DFT results

[rSCAN] rhombohedral sodium metatantalate [R3c, #161] (remark: doubtful: it includes the strain energy of another functional's geometry): E_form = -2.93 eV atom⁻¹; vs measured: NaTaO3 (orthorhombic perovskite, Pnma): formation enthalpy = -1378 kJ/mol (powder, 298 K, oxide melt solution calorimetry with thermochemical cycle)